Computed values

r2SCAN meta-GGA run on Mg3Li12Si4 (I-43d) finished: unscreened free-carrier plasma energy ħω_p = 1.43 eV, first (lowest) plasmon energy = 12.85 eV, αs (opaque sample) = 52 %, daylight transmission at 10 nm thickness = 21 %, average interband ε₂ between 800 and 2500 nm = 20
r2SCAN meta-GGA run on Al11PdCa (C2/m) finished: optical absorption per unit volume of a small spherical particle in water between 400 and 700 nm = 6.7 μm²/μm³, optical absorption per unit volume of a small spherical particle in water between 700 and 1350 nm = 1.8 μm²/μm³
r2SCAN meta-GGA run on Au6Ca5Ba (P2/m) finished: incompressibility = 50 GPa
r2SCAN meta-GGA run on Ga4Zn3MgY2 (P-4m2) finished: L* = 81, color coordinate a* = 1, yellowness (b*) = 3, C* value in CIELAB color space = 3
r2SCAN meta-GGA run on Mg2YLa (P4/mmm) finished: modulus of rigidity (G) = 22.0 GPa, Young's modulus E = 55.3 GPa, Poisson's coefficient ν = 0.26, density ρ = 3.90 g cm⁻³, bulk modulus B = 37.9 GPa, A^U = 3.3
r2SCAN meta-GGA run on LiCd2Se2O7H (P21/c) finished: heat of formation = -1.27 eV atom⁻¹
HSE06 hybrid DFT run on dibismuth triselenide (C2/m) finished: theoretical band gap = 0.84 eV [measured: Bi2Se3 (trigonal layered, R-3m): band gap = 0.2 eV (optical measurement)]
r2SCAN meta-GGA run on PtPdBa3 (C2/m) finished: Ba 5p orbital occupancy per atom = 6.0, centre of gravity of the occupied Ba 5p states with respect to the Fermi energy = -14.04 eV, Pd 4d orbital occupancy per atom = 9.7, centre of gravity of the occupied Pd 4d states with respect to the Fermi energy = -2.43 eV, Pt 5d orbital occupancy per atom = 9.5, centre of gravity of the occupied Pt 5d states with respect to the Fermi energy = -2.87 eV
r2SCAN+U+rVV10 shifted to the HSE06 gap run on Fe2MgCsCl8 (P-1) finished: theoretical absorption onset relative to the band gap = 0.12 eV, lowest photon energy with direct absorption coefficient α_dir ≥ 10 μm⁻¹ = 3.56 eV, α_dir(589 nm) = 0.00 per μm, maximum theoretical PV efficiency for a 0.5-micrometer-thick absorber (direct absorption only) = 11.7 %
r2SCAN meta-GGA run on PtRhTiMg (F-43m) finished: unscreened free-carrier plasma energy ħω_p = 4.67 eV, first (lowest) plasmon energy = 15.38 eV, αs (opaque sample) = 45 %, daylight transmission at 10 nm thickness = 27 %, average interband ε₂ between 800 and 2500 nm = 30
r2SCAN meta-GGA run on Ba4Sb2O9 (P63/m) finished: heat of formation = -2.48 eV atom⁻¹
r2SCAN meta-GGA run on Ir12Y2Si7 (P-3) finished: average volume of yttrium atoms by Bader partitioning = 13.7 Å^3, average volume of iridium atoms by Bader partitioning = 19.1 Å^3, average volume of silicon atoms by Bader partitioning = 8.3 Å^3
r2SCAN meta-GGA run on Sc3Na3GeO8 (R-3m) finished: heat of formation = -2.85 eV atom⁻¹
r2SCAN meta-GGA run on Pd3Ca2P4 (I4/mmm) finished: Pd 4d orbital occupancy per atom = 9.2, centre of gravity of the occupied Pd 4d states with respect to the Fermi energy = -3.84 eV, P 3p orbital occupancy per atom = 3.8, centre of gravity of the occupied P 3p states with respect to the Fermi energy = -3.61 eV
r2SCAN meta-GGA run on Tl5Tb3 (Cmcm) (remark: metallic, and in good metals electrons carry most of the heat) finished: Pugh's ratio B/G = 2.52, vl = 2.85 km s⁻¹, transverse speed of sound = 1.45 km s⁻¹, vm = 1.62 km s⁻¹, θD = 162 K, lower limit of lattice thermal conductivity = 0.36 W m-1 K-1
r2SCAN meta-GGA run on PdAg5Zn6 (Immm) finished: reflectance trough wavelength = 480 nm, reflectance R(λ_dip) = 39 %
r2SCAN meta-GGA run on NaZnMoO5H (Pnma) finished: theoretical band gap = 3.44 eV
r2SCAN+rVV10 run on americium(II) bromide (Pnma) finished: average volume of americium atoms by Bader partitioning = 24.2 Å^3, average volume of bromine atoms by Bader partitioning = 36.3 Å^3
r2SCAN+rVV10 run on Ba3SnP3 (Pnma) finished: mean atomic volume = 31.4 Å³ per atom
r2SCAN meta-GGA run on Pd2LaSi (Cmcm) finished: ρλ product along the least favorable axis = 15.5 ×10⁻¹⁶ Ω m²
r2SCAN+rVV10 run on C18H10Cl2N2O4 (P21/c) finished: C 2p orbital occupancy per atom = 2.6, centroid of the occupied C 2p PDOS (E_VBM = 0) = -5.19 eV, H 1s orbital occupancy per atom = 0.6, centroid of the occupied H 1s PDOS (E_VBM = 0) = -5.97 eV, O 2p orbital occupancy per atom = 4.5, centroid of the occupied O 2p PDOS (E_VBM = 0) = -4.48 eV
r2SCAN meta-GGA run on KLiN2H4S2O6 (P21) finished: unsigned quadrupole coupling constant (QCC) of Li = 0.029 MHz, highest Li NQR frequency = 0.016 MHz
r2SCAN meta-GGA run on AgPd3Ti2 (P4mm) finished: mean atomic volume = 15.6 Å³ per atom
r2SCAN+rVV10 run on Sc2PBr2 (P-3m1) finished: mean atomic volume = 23.2 Å³ per atom
r2SCAN+rVV10 shifted to the HSE06 gap run on CaBaGeSe4 (P21/m) finished: RI at 589 nm (vibration direction 46° from a) = 2.53, refractive index at 589 nm at 29° to the c axis = 2.57, refractive index for 589 nm light polarised parallel to the b-axis = 2.58
r2SCAN meta-GGA run on RuFe4Ti5 (P4/mmm) finished: modulus of rigidity (G) = 115 GPa, Young's modulus E = 293 GPa, Poisson's coefficient ν = 0.27, density ρ = 7.17 g cm⁻³, bulk modulus B = 210 GPa, A^U = 0.42
r2SCAN meta-GGA run on trimagnesium diphosphide (P42/nmc) finished: P 3p orbital occupancy per atom = 5.1, centroid of the occupied P 3p PDOS (E_VBM = 0) = -1.68 eV
r2SCAN meta-GGA run on Rh3Ca2Sb (R-3m) finished: heat of formation = -0.69 eV atom⁻¹
r2SCAN meta-GGA run on In3Zn (Pnma) finished: ε′(633 nm) = -40, Im(ε) at 633 nm = 18
r2SCAN+rVV10 run on NH4CdCl3-type strontium hafnium selenide finished: me* (DOS) = 1.2 m₀, effective DOS Nc (T = 300 K) = 3.5e+19 per cm³, energy difference between the first and second conduction bands = 0.00 eV, mh = 0.49 m₀, density of states effective mass of holes = 0.59 m₀, NV (300 K) = 1.2e+19 per cm³
r2SCAN meta-GGA run on GaPt8Pd2 (C2/m) finished: interband contribution to ε2 at 3 eV = 12, interband contribution to ε2 at 5 eV = 5.0
r2SCAN+U run on Ac2ZnCoO6 (R-3) finished: E_above_hull = 0.0 meV per atom, density ρ = 9.25 g cm⁻³, SOC-corrected formation energy = -2.593 eV atom⁻¹